Computed values

Boltzmann equation in r²SCAN gives YSbO<sub>4</sub> (space group P-1) a share of the lattice thermal conductivity that is tunnelling between modes at 300 K by the Boltzmann equation in r2SCAN of 7.72 %, a ratio of the best direction's lattice thermal conductivity to the worst's at 300 K by the Boltzmann equation in r2SCAN of 1.49, a lattice thermal conductivity in r2SCAN at 300 K in the worst direction of 4.34 W/(m K), a mean width of the phonons, as a share of their frequency, at 300 K by the Boltzmann equation in r2SCAN of 1.49 % and a mean lattice thermal conductivity at 300 K by the Boltzmann equation in r2SCAN of 5.61 W/(m K). r²SCAN+rVV10 predicts that Sr<sub>3</sub>SbBO<sub>3</sub> (space group P6<sub>3</sub>/mmc) has a lattice thermal conductivity along a at 300 K by the Boltzmann equation in r2SCAN of 3.34 W/(m K), a lattice thermal conductivity along b at 300 K by the Boltzmann equation in r2SCAN of 3.34 W/(m K), a lattice thermal conductivity along c at 300 K by the Boltzmann equation in r2SCAN of 3.18 W/(m K), a free path beyond which half of the heat is carried at 300 K by the Boltzmann equation in r2SCAN of 28.3 nm, a mean lattice thermal conductivity with one isotope of each element at 300 K by the Boltzmann equation in r2SCAN of 3.36 W/(m K) and a share of the heat-carrying phonons' scattering that is by four-phonon collisions at 300 K by the Boltzmann equation in r2SCAN of 7.4 %. r²SCAN gives the (110) surface of Y3Bi2Te (space group I4/mmm) a work function of 3.28 eV. Boltzmann equation in r²SCAN+U predicts that MgCoTiP3O12 (space group R3c, No. 161) has a share of the lattice thermal conductivity that is tunnelling between modes at 300 K by the Boltzmann equation in r2SCAN+U of 25.24 % and a mean width of the phonons, as a share of their frequency, at 300 K by the Boltzmann equation in r2SCAN+U of 2.61 %. HSE06 gives CuPt-ordered GaAlAs<sub>2</sub> a magnetic moment of 0.00 μB per atom. r²SCAN gives Pt<sub>4</sub>Si (space group P4/nmm) a ratio of the second-greatest to the greatest of the three principal plasma energies of 1, a share of sunlight that a flat surface absorbs of 35 %, a transmittance of daylight through a film 10 nm thick of 26 %, a plasmonic quality −ε1/ε2 at 633 nm of 0.46, a reflectance at 633 nm of 62 % and a contrast of the reflectance between polarisations at 633 nm of 10 points. Meep, on r²SCAN+rVV10 gives Y<sub>3</sub>As<sub>2</sub>S (space group Immm) a wire-grid extinction ratio at 193 nm of 25.5 dB and a wire-grid transmittance at 193 nm of 28 %. r²SCAN gives Mg<sub>4</sub>In<sub>3</sub> (space group Immm) a magnetic moment of 0.00 μB per atom. Boltzmann equation in r²SCAN gives GaAl7O12 (space group R-3) a ratio of the best direction's lattice thermal conductivity to the worst's at 600 K by the Boltzmann equation in r2SCAN of 1.08, a lattice thermal conductivity in its worst direction at 600 K by the Boltzmann equation in r2SCAN of 8.83 W/(m K), a mean width of the phonons, as a share of their frequency, at 600 K by the Boltzmann equation in r2SCAN of 2.10 % and a mean lattice thermal conductivity in r2SCAN at 600 K of 9.07 W/(m K). r²SCAN predicts that YPb<sub>2</sub> (space group Cmcm) has a volume of 28.5 Å³ per atom. Experiment gives it a volume of 27.77 Å³/atom (diffraction). r²SCAN gives Ti<sub>3</sub>Sn<sub>2</sub>O<sub>10</sub> (space group Cmm2) a density of 5.40 g/cm³, an energy above competing phases of 36 meV/atom and a cohesive energy of 5.97 eV/atom. r²SCAN predicts that Gd2SiO5 (space group P21/c) has a volume of 12.9 Å³ per atom.